crystal	space group	case	method	remark	result	experiment
ordered W0.5Mo0.5O3	P4/n, no. 85	-	PET-OMat-S (machine-learned potential)	-	volume 14.1 Å³ per atom	-
BiTaS2Se2	P3m1, no. 156	at p = 1.5 GPa	PBE+D3(BJ)	-	density of states within about 0.2 eV of the Fermi level 0.693 states/eV per atom	-
PdAuGe2	Pmn2_1, no. 31	-	PBEsol	-	volume 17.3 Å³ per atom	-
MgZn2O3	Cm	Cm order with 39% unlike pairs	PBEsol+U	-	calculated band gap 1.92 eV	MgZn2O3 (alloy, P63mc): band gap = 3.99 eV (film, optical transmission)
SrNb2C2	P2/m, no. 10	under biaxial strain of -1% in the (001) plane	PET-OMat-S (machine-learned potential)	-	volume 17.4 Å³ per atom	-
Bi2Se	I4_1/amd, no. 141	uniaxial strain ε = +1.5% along [001]	PBEsol	doubtful	density of states within about 0.2 eV of the Fermi level 0.423 states/eV per atom	-
Mg2Cd3Zn3O8	P3m1	-2.4% uniaxial strain along [0001]	MACE-MPA-0 (machine-learned potential)	-	volume 13.9 Å³ per atom	-
cubic trivanadium silicide	-	-	PBEsol	-	lattice constant a 4.651 Å; density 5.971 g/cm³; mean distance to the nearest neighbour 2.394 Å; shortest distance from V to its first shell of neighbours 2.326 Å; longest distance from V to its first shell of neighbours 2.848 Å	a = 4.72 Å (A15, with 1.3% Fe, Mn), density = 5.67 g/cm³ (X-ray)
Sn2OF2	C2/m, no. 12	under biaxial strain of -1.6% in the (100) plane	rev-vdW-DF2	-	lattice constant a 9.328 Å; lattice constant b 7.779 Å; lattice constant c 5.096 Å; density 5.284 g/cm³; mean distance to the nearest neighbour 2.137 Å; shortest distance from O to its first shell of neighbours 2.078 Å	Sn2OF2 (C2/m): a = 9.296, b = 8.076, c = 5.074 Å (diffraction structure determination, on the paper's own axes); unstrained Sn2OF2 (C2/m): density = 5.11 g/cm³ (single crystal, measured density)
NaNdZr2O6	Fm-3m, no. 225	at p = 10 GPa	PBE	-	lattice constant a 8.119 Å; density 5.532 g/cm³; mean distance to the nearest neighbour 2.198 Å; shortest distance from Nd to its first shell of neighbours 2.870 Å; longest distance from Nd to its first shell of neighbours 2.870 Å; change in volume -5.574 %	-
Al5GaP6	P31m, no. 157	-	PET-MAD-S 1.6 (machine-learned potential)	-	elastic constant C44 39.89 GPa; Poisson's ratio (Hill average) 0.252; Vickers hardness (empirical estimate) 7.299 GPa; longitudinal speed of sound in a polycrystal 7.448 km/s; transverse speed of sound in a polycrystal 4.287 km/s; elastic Debye temperature 517.5 K	-
CrTaO3F2	Cmcm	-	PBE+U	-	volume 13.6 Å³ per atom	-